DFT results

2H-ZnS
functional: PET-OMAD-S (machine-learned potential)
V/N: 19.2 Å3/atom
experimental value: volume 19.81 Å³/atom (diffraction)

T′-Nd2CuO4
functional: r2SCAN
V/N: 13.2 Å3/atom
experimental value: volume 13.45 Å³/atom (20 K, diffraction)

Ti2SnGeO8 (space group Immm)
functional: r2SCAN
V/N: 10.6 Å3/atom

Fe (space group Fm-3m)
functional: PBE
remark: doubtful
V/N: 10.4 Å3/atom
experimental value: Fe (Im-3m): volume 11.76 Å³/atom (298 K, diffraction)